With r2SCAN meta-GGA, we obtain for the (010) surface of PtSi2Ti (No. 26) (9.4 Å film) a calculated band gap of 0.0 eV.
Calculations on AlGaInN3 (No. 8) with DFT (PBEsol) yield a calculated band gap of 1.2 eV.
Calculations on FK (No. 225) with HSE06@PBE yield a calculated band gap of 8.4 eV. When it is measured, the optical gap is 9.8 eV (lowest absorption peak).
Calculations on CdLi (No. 227) with PBE+D3(BJ) yield a calculated band gap of 0.0 eV.
With r2SCAN meta-GGA, we obtain for the (100) surface of β-Ga2O3 (18.2 Å film) a calculated band gap of 2.6 eV. Experiment gives bulk Ga2O3 (β, C2/m) an optical gap of 4.7 eV (single crystal, (100) face, UV transmission).
With HSE06 hybrid DFT, we obtain for a 2D slab of BiSb3Se2Te4 (No. 8) (2 layers) a calculated band gap of 0.6 eV.
Calculations on Sc2InGaO6 (R3) with HSE06 hybrid DFT yield a calculated band gap of 5.0 eV.
With HSE06@PBE, we obtain for MgO4Sn3 (No. 11) a calculated band gap of 0.9 eV.
Calculations on the (001) surface of GaS8V4 (No. 216) (4.8 Å film) with r2SCAN meta-GGA yield a calculated band gap of 0.3 eV. In the lab, bulk GaS8V4 (cubic lacunar spinel, F-43m) shows a band gap of 0.26 eV (single crystal, 300 K, infrared reflectivity).
Calculations on a 2D slab of Hf2Se4Te2Zr (No. 12) (1 layer) with r2SCAN+rVV10 (remark: doubtful: so small a gap may close between the k-points) yield a calculated band gap of 0.0 eV.
With LDA (VWN), we obtain for the (010) surface of Li2Au3Sn (C2/m) (8.4 Å film) a calculated band gap of 0.0 eV.
Calculations on the (010) surface of cotunnite-type CaH2 (7.1 Å film) with PBE0@PBE (remark: doubtful: the step to a band edge, which was taken from another method's bands, may not hold here) yield a calculated band gap of 4.6 eV.
With DFT (PBE), we obtain for the (100) surface of Ge2HfPt (No. 31) (3.9 Å film) (remark: doubtful: the gap is so narrow that the bands may be crossed or inverted) a calculated band gap of 0.1 eV.
With DFT (PBEsol), we obtain for a 2D slab of CdCl4Sn a calculated band gap of 3.0 eV.
With HSE06 hybrid DFT, we obtain for the (110) surface of MgAgAs-type AuScSn (20.7 Å film) a calculated band gap of 0.0 eV.
Calculations on the (001) surface of Si (21.8 Å film, hydrogen-capped) with DFT (PBEsol) yield a calculated band gap of 0.7 eV. Measurements on bulk Si (diamond structure, Fd-3m) find a band gap of 1.1 eV (0 K).
With revTPSS, we obtain for the (11-20) surface of As2B3Sb (No. 156) (5.2 Å film) a calculated band gap of 0.0 eV.
Calculations on the (010) surface of Be3MgO4 (No. 8) (7.1 Å film) with PBE0@PBE yield a calculated band gap of 6.3 eV.
Calculations on ClK with GLLB-SC yield a calculated band gap of 9.9 eV. In the lab, it shows a band gap of 8.7 eV.
Calculations on the (11-20) surface of GeSi3 (No. 156) (5.8 Å film, hydrogen-capped) with DFT (PBEsol) yield a calculated band gap of 2.1 eV.
Calculations on a film, in (11-20) orientation, of AlO3Y (about 11 Å thick (on the ordered crystal's own axes), with Se for the outermost O) with DFT (PBE) yield a calculated band gap of 2.7 eV.
Calculations on the (001) surface of GeO4Si (No. 14) (9.3 Å film) with r2SCAN meta-GGA yield a calculated band gap of 3.3 eV.
With rev-vdW-DF2, we obtain for a 2D slab of GaSb3Se4Te2 (No. 8) (1 layer) (remark: doubtful: the gap is so narrow that the bands may be crossed or inverted) a calculated band gap of 0.1 eV.
With HSEsol, we obtain for the (11-20) surface of Al2NP (P3m1) (5.2 Å film) a calculated band gap of 2.2 eV.